First-principles data

Task: estimate the r²SCANh result for hexagonal WC (space group P6̄m2, hexagonal).
Answer: c33 1042 GPa, c44 332 GPa and c66 258 GPa
Measurements on it find a C33 of 972 GPa (single crystal) and a C44 of 328 GPa (single crystal).

Task: estimate the r²SCAN+D3 result for CsCl-type TlBr.
Answer: c33 42.7 GPa, c44 10.4 GPa and c66 10.4 GPa
Measurements on it find a C44 of 7.57 GPa (cubic, single crystal, 298 K).

Q: What does RPBE give for hcp Hf (space group P63/mmc)?
A: The c33 is 187 GPa, the c44 is 54.4 GPa and the c66 is 54.7 GPa.
Measurements on it find a C33 of 196.9 GPa (single crystal, 300 K), a C44 of 55.7 GPa (hcp, 298 K) and a C66 of 52 GPa (hcp, single crystal, 298 K, contains 4.1 mass% Zr).

Task: estimate the revPBE result for skutterudite RhAs₃.
Answer: c33 212 GPa, c44 67.9 GPa and c66 67.9 GPa

Task: estimate the HSE result for jamesonite (Pb₄FeSb₆S₁₄).
Answer: c33 37.9 GPa, c44 16.9 GPa and c66 9.4 GPa

Task: estimate the vdW-DF3-opt2 result for inyoite (CaB₃O₃(OH)₅·4H₂O) (remark: it relaxed far from the starting structure).
Answer: c33 55.9 GPa, c44 27.4 GPa and c66 16.3 GPa

Task: estimate the r²SCAN+D3 result for theta-CuAl₂.
Answer: c33 218 GPa, c44 31.1 GPa and c66 50.6 GPa

Task: estimate the LDA result for beta-SiC.
Answer: c33 403 GPa, c44 252 GPa and c66 252 GPa
In experiments on it, the C44 is 256 GPa (zinc blende (3C, beta), quoted earlier experiment).